Formula, Symmetry, System, lab value, Functional, Remark, Result
AuAlTeSe, P4/nmm, -, -, MACE-MPA-0 (machine-learned potential), -, atomic volume 24 Å3/atom
NbSiC2, Pm, "+3.6% biaxial strain in the (001) plane, other dimensions held", -, PBEsol, -, density of states within about 0.4 eV of the Fermi energy 0.338 states/eV per atom; ΔE vs. the undeformed cell 37.72 meV/atom; half-trace of the in-plane stress tensor (compression negative) 13.94 GPa
Mn₃Co₂NiGe₆, Cmmm, -, -, PBEsol, -, a 4.994 Å; lattice parameter b 8.506 Å; unit-cell parameter c 7.874 Å; mass density 7.717 g cm⁻³; average nearest-neighbor distance 2.430 Å
Al₂NP, P4̄m2, lattice parameters set to Ga₂NP values, -, RPBE, -, lowest zone-centre optic mode frequency (negative when imaginary) 200.7 cm⁻¹
Cs2SnI6, Fm-3m, +1% uniaxial strain along [001], -, PET-OMAD-S (machine-learned potential), -, ΔE vs. the undeformed cell 0.141 meV/atom; axial stress under uniaxial loading (tensile positive) 0.106 GPa
Al₂PSb, R3m, under +3.6% shear between [11̄00] and [112̄0], -, PBE, -, average nearest-neighbor distance 2.460 Å; shortest P nearest-neighbour distance 2.387 Å; distance from phosphorus to the furthest atom in its first coordination sphere 2.513 Å
K₃NbO₈, I4̄2m, -, -, PBEsol, -, atomic volume 15 Å3/atom
TiAg, P4/nmm, on the lattice of TiCd, -, r²SCAN, doubtful, average v_F 2.475 10⁵ m/s
Mg2PbSn2S5, I4/mmm, -, -, SevenNet-0 (machine-learned potential), -, atomic volume 23 Å3/atom
Be₂Pd₃, Fmmm, -, -, r²SCAN, "doubtful: the average over energy may be far from the value at the Fermi level itself, and can even change the other way", density of states within about 0.4 eV of the Fermi energy 0.264 states/eV per atom
ZrOSe, I4̄m2, lattice parameters set to ZrOS values, -, PBEsol, -, density of states within about 0.2 eV of the Fermi energy 0.080 states/eV per atom
iron(II) sulfide, P4/nmm, "+1.6% biaxial strain parallel to (001), zero out-of-plane strain", -, PBE+D3(BJ), -, density of states within about 0.2 eV of the Fermi energy 0.532 states/eV per atom; average v_F 2.973 10⁵ m/s; ΔE vs. the undeformed cell 5.628 meV/atom; half-trace of the in-plane stress tensor (compression negative) 4.020 GPa
hexaiododisilane, C2/m, -, -, HSE06@PBE, -, computed lowest direct band-gap energy E_dir 3.675 eV
CrMoO₆, P4/mmm, -, -, r²SCAN, doubtful: it includes the strain energy of another functional's geometry, E_f -1.6 eV per atom
ScBi2TiO6, R3, -3% biaxial strain in the (0001) plane, -, PBE, -, strain perpendicular to the (0001) plane 5.573 %
MgGeZn₂O₄, Ima2, -, -, MACE-MPA-0 (machine-learned potential), -, E_f -1.6 eV per atom
ZnSnSSe, P3m1, -, -, PBEsol, doubtful, unit-cell parameter c 7.755 Å
InGaSc₂N₄, P3m1, "P3m1-type order, 20% pairs of dissimilar atoms", -, MACE-MPA-0 (machine-learned potential), -, atomic volume 14 Å3/atom
CrMn₂GaN, P4/mmm, -, -, rVV10, -, density of states within about 0.2 eV of the Fermi energy 0.850 states/eV per atom; spin polarisation in the vicinity of the Fermi level -5.16 %; highest spin moment of any atom 1.276 μB
open-framework Si (Si24), Cmcm, -1.2% uniaxial strain along [010], "unstrained Si (Fd-3m): volume 20.02 Å³/atom (298 K, diffraction)", SCC-DFTB (tight binding), -, atomic volume 22 Å3/atom
cubic double perovskite BYNO, -, -, "band gap 3.8 eV (powder, diffuse reflectance)", r2SCAN0, -, computed lowest direct band-gap energy E_dir 5.629 eV
NaBeSb, P6₃/mmc, under biaxial strain of -2.4% in the (0001) plane, -, HSE06@PBE, -, computed energy band gap 1.3 eV
W₂MoO₉, P3̄m1, uniaxial strain ∥ [0001]: -1.5%, -, r²SCAN, -, atomic volume 14 Å3/atom
MgCdZn₂Te₄, Pm, -, -, HSE06@PBE, -, computed energy band gap 1.9 eV
TiTaNb₂N₄, P4/mmm, under 6 GPa, -, optB86b-vdW, -, atomic volume 10 Å3/atom
Mn₂VPO₇, Cm, -, -, PBE+U, -, a 6.598 Å; lattice parameter b 8.811 Å; unit-cell parameter c 4.868 Å; β angle of the conventional unit cell 102.6 degrees
Pt₂SSe₂Te, P3m1, -, -, PBE+D3(BJ), -, mass density 9.564 g cm⁻³; average nearest-neighbor distance 2.563 Å; a 3.590 Å; unit-cell parameter c 11.01 Å; average of the 6 shortest interatomic distances from the Pt site 2.577 Å
hafnia, Pa3̄, -, HfO2 (P21/c): volume 11.53 Å³/atom (diffraction), PBEsol, -, atomic volume 11 Å3/atom
Zn₄InMnO₇, P6₃/mmc, -, -, PBE+U, -, atomic volume 12 Å3/atom
W₃MoS₈, Imm2, under biaxial strain of +2% in the (010) plane, -, GFN1-xTB (tight binding), -, reciprocal of the direction-averaged inverse hole effective mass 0.763 m_0; ΔE vs. the undeformed cell 9.309 meV/atom; half-trace of the in-plane stress tensor (compression negative) 4.201 GPa
LiFeF₃, Cmc2₁, under biaxial strain of -1.2% in the (001) plane, -, LDA, -, magnetic moment 0.0 μB per atom
Ge₃Si, P6̄m2, -, -, GFN1-xTB (tight binding), -, computed energy band gap 0.3 eV